1. Nb10Mo (space group C2/m), at 2 GPa: PBEsol volume per atom 17.1 A^3/atom
2. WCoPt2 (space group I4/mmm, no. 139), spin-unpolarized: PBEsol volume per atom 13.8 A^3/atom
3. Cr2Ir (space group Fd-3m, no. 227): MACE-MPA-0 (machine-learned potential) volume per atom 12.6 A^3/atom
4. C54H58Sn2 (space group P-1): PET-OMAD-S+D3(BJ) (machine-learned potential) volume per atom 9.0 A^3/atom
5. NpAlGa (space group P6/mmm, no. 191), P6/mmm ordered phase, 20% dissimilar pairs: LDA (remark: doubtful) volume per atom 17.2 A^3/atom
6. Ir2Cu3Al3 (space group P3m1, no. 156): LDA volume per atom 13.8 A^3/atom
7. Ba2AgB2S6 (space group C2/m, no. 12): MACE-MPA-0 (machine-learned potential) volume per atom 24.3 A^3/atom
8. Mg4AlGaO7 (space group P63/mmc, no. 194): r2SCAN volume per atom 10.9 A^3/atom
9. Ag7Cu3 (space group C2/m, no. 12), P = 12 GPa: EAM (force field) volume per atom 14.3 A^3/atom
10. Ag2AuAl (space group P4/mmm, no. 123): r2SCAN volume per atom 16.8 A^3/atom
11. C8H10N2O6 (space group P1, no. 1): PET-MAD-S 1.6+D3(BJ) (machine-learned potential) volume per atom 9.0 A^3/atom; vs observed: volume 9.63 Å³/atom (293 K, diffraction)
12. Y5CSe4 (space group I4/m): SevenNet-0 (machine-learned potential) volume per atom 22.8 A^3/atom
13. In5CN4 (space group I4/m, no. 87): PET-OMAD-S (machine-learned potential) volume per atom 12.8 A^3/atom
14. Cl (space group I-43m): r²SCAN+D3(BJ) (remark: doubtful: two programs disagree under rev-vdW-DF2) volume per atom 45.1 A^3/atom; vs observed: Cl (Cmce): volume 29.12 Å³/atom (160 K, diffraction)
15. SnPbSi4CGe5 (space group R3, no. 146), (0001) plane strained biaxially by +0.8%: r2SCAN volume per atom 21.7 A^3/atom
16. Sc2GeSe4 (space group Fd-3m, no. 227): HSE06 volume per atom 26.0 A^3/atom
17. Mg2Zn5O7 (space group Imm2, no. 44), Imm2 ordered phase, 29% dissimilar pairs: MACE-MPA-0 (machine-learned potential) volume per atom 12.4 A^3/atom
18. PbGeP2 (space group I-42d, no. 122): WC volume per atom 23.0 A^3/atom
19. MoAu5 (space group P-62m, no. 189), (0001) plane strained biaxially by -1%: HSE06 volume per atom 17.0 A^3/atom
20. Cd3Hg4Se2Te5 (space group R3m): SevenNet-0 (machine-learned potential) volume per atom 34.8 A^3/atom
21. Ta9Ir (space group C2/m, no. 12): SevenNet-l3i5 (machine-learned potential) volume per atom 17.9 A^3/atom
22. MnPt7Si2 (space group I4/mmm): LDA volume per atom 14.7 A^3/atom
23. Zr2OsSi2 (space group C2/m, no. 12): r²SCAN+rVV10 volume per atom 16.9 A^3/atom
24. Sr3Sc4O9 (space group R3): MACE-MPA-0 (machine-learned potential) volume per atom 14.1 A^3/atom
25. LuNb2Al4 (space group I4/mmm, no. 139): r2SCAN volume per atom 18.1 A^3/atom
26. Ge2Ga2S5 (space group P-3m1, no. 164): r²SCAN+rVV10 volume per atom 19.0 A^3/atom
27. CsGeO6Cl (space group P312, no. 149): HSE06 volume per atom 14.6 A^3/atom
28. ZrMo2Se8 (space group P-3m1, no. 164): r²SCAN+D3(BJ) volume per atom 28.5 A^3/atom
29. Zn4P6N12S (space group I-43m, no. 217), -4.5% [111] uniaxial strain: r2SCAN volume per atom 11.6 A^3/atom
30. CdSbP (space group C2, no. 5): PBEsol volume per atom 25.6 A^3/atom
31. Fe6GaSn (space group P-6m2, no. 187): r2SCAN volume per atom 13.2 A^3/atom
32. NiTa2F12 (space group P-1, no. 2): r²SCAN+rVV10 volume per atom 12.9 A^3/atom